We ran B1WC on MgO3Zn2 (I4/mmm, #139) (ε_biax = +0.8% in the (001) plane) and found that its theoretical lowest direct bandgap is 4.090 eV. As measured, MgO3Zn2 (alloy, P63mc) has a band gap of 3.99 eV (film, optical transmission). When SrCaIr4Ge4 (Cmmm) (+1.5% biaxial strain in the (001) plane) is calculated with DFT-PBEsol (remark: without LO-TO splitting), the highest Γ-point phonon frequency is 255 1/cm. When Sn2Te5 (C2/m) is calculated with DFT (r2SCAN), the formation enthalpy is -0.10 eV per atom. When AlMnNiW (F-43m, #216) (+4.5% shear, axes [001] and [110]) is calculated with hybrid DFT (HSE06) (remark: without LO-TO splitting), the highest Γ-point phonon frequency is 362 1/cm. We ran DFT (r2SCAN) on As5In7PSb (R3m, #160) (remark: without LO-TO splitting) and found that its highest Γ-point phonon frequency is 310 1/cm. We ran DFT-PBEsol on MgZnZr4 (P4/mmm, #123) and found that its formation enthalpy is -0.08 eV per atom. When Fe2GaNi (F-43m, #216) is calculated with DFT (r2SCAN) (remark: without LO-TO splitting), the highest Γ-point phonon frequency is 275 1/cm. When C2SiW (Pmc2_1, #26) is calculated with DFT-PBEsol, the Debye temperature from elastic wave velocities is 540.6 K.